Computed values

With r2SCAN meta-GGA, we obtain for the (20-21) surface of CuAuAl2O4 (P-6m2) (remark: may be polar) a γ_surf of 1.29 J/m2.

With r2SCAN meta-GGA, we obtain for Sc7Hg2Te2 (Imm2, no. 44) (remark: the magnetic order is undecided) a net magnetization of 0.20 μB per atom.

Calculations on the (110) BaBi3 surface (Pm-3m, no. 221) with r2SCAN meta-GGA yield a γ_surf of 0.31 J/m2.

With r²SCAN+rVV10, we obtain for TiCuGa2 (P4/mmm, no. 123) a bulk elastic modulus of 135 GPa.

Calculations on the (101) Cu2ZnGeTe2Se2 surface (C2, no. 5) with HSE06, as a correction to r²SCAN+rVV10 yield an ionization energy (HSE06) of 5.43 eV and a HSE06 electron affinity of 4.71 eV.

With r2SCAN meta-GGA, we obtain for Fe8Ni (I4/mmm, no. 139) (remark: 44% if the elements aren't told apart) a percentage of total facet area from the dominant form in the equilibrium morphology of 26 %.

Calculations on the (210) TiRhSi surface (Pnma, no. 62) with r2SCAN meta-GGA yield an electron work function of 4.64 eV.

Calculations on NbTe3 (Cmcm, no. 63) with r²SCAN+D4 yield a shear modulus of 25 GPa and a Young's modulus E of 62 GPa.

With r²SCAN+rVV10, we obtain for CaZn2As2 (P-3m1) a shear modulus of 42 GPa and a Young's modulus E of 104 GPa.

With r²SCAN+U+rVV10, we obtain for Tl2BaO2 (R-3m, no. 166) an atomic volume of 22.2 Å3/atom.

With r²SCAN+U, we obtain for a neutral Ti-site vacancy in Fe7Ti3O15 (P-1, no. 2) (Ti-rich) an energy of formation of 6.54 eV.

With r2SCAN meta-GGA, we obtain for RbCo2Al9 (P6/mmm, no. 191) a current spin polarization (I_maj − I_min)/(I_maj + I_min) of 0.00 %, a minimum directional plasma frequency of 2.69 eV, a largest principal plasma frequency of 4.57 eV, a product of bulk resistivity and electron mean free path of 24.1 10⁻¹⁶ Ω m², a minimum ρλ over the transport axes of 14.3 10⁻¹⁶ Ω m² and a worst-axis ρλ product of 36.5 10⁻¹⁶ Ω m².

With r2SCAN meta-GGA, we obtain for Ba2W2N5 (P2_1/c, no. 14) an atomic volume of 20.7 Å3/atom.

In the lab, LiC5H3O4N2·H2O (P1) shows a volume of 9.52 Å³/atom (110 K, diffraction). With HSE06 hybrid DFT, we obtain for LiC5H3O4N2·H2O (P1, no. 1) an atomic volume of 10.8 Å3/atom.

Calculations on Ti5Ga2C3 (R-3m, no. 166) with r2SCAN meta-GGA yield a formation energy per atom of -0.90 eV atom⁻¹.

With r2SCAN meta-GGA, we obtain for the (001) Sc6Co5 surface (I4/mmm, no. 139) a γ_surf of 0.97 J/m2.

Calculations on La2N (R-3m) with r²SCAN+D4 yield a degree of elongation of the equilibrium particle shape of 1, a Wulff shape flatness of 1.17, a percentage of total facet area from the dominant form in the equilibrium morphology of 34 %, a weighted surface energy of the Wulff shape of 0.81 J/m2, an energy of formation for a particle 5 nanometres in size of -0.885 eV atom⁻¹ and a Wulff shape sphericity Ψ of 0.96.

With r2SCAN meta-GGA, we obtain for Ag5Zn8 (I-43m, no. 217) a density ρ of 8.80 g/cm^3, a formation energy ΔE_cp relative to the most competing phases of 16 meV/atom, an E_coh of 2.04 eV atom⁻¹ and a total DOS at the Fermi energy of 0.13 per eV per atom.

With r2SCAN meta-GGA, we obtain for DyPd2Si2 (I4/mmm, no. 139) an atomic volume of 16.9 Å3/atom.

Calculations on Nb3Te2 (I4/mmm, no. 139) with r2SCAN meta-GGA yield a shear modulus of 25 GPa and a Young's modulus E of 65 GPa.

With r²SCAN+U, we obtain for Ba8Ca8Mo7TeF56 (P1, no. 1) an atomic volume of 15.2 Å3/atom.

Calculations on KZnP (P6_3/mmc, no. 194) with r2SCAN meta-GGA yield a density ρ of 3.10 g/cm^3, a formation energy ΔE_cp relative to the most competing phases of -105 meV/atom and an E_coh of 2.50 eV atom⁻¹.

Calculations on BaCuBr3 (P2_1/c, no. 14) with r²SCAN+rVV10 yield a calculated bandgap of 2.85 eV.

With r2SCAN meta-GGA, we obtain for the (032) Ag2HgGeS4 surface (Pc, no. 7) (remark: perhaps lowered by a distortion) a γ_surf of 0.27 J/m2.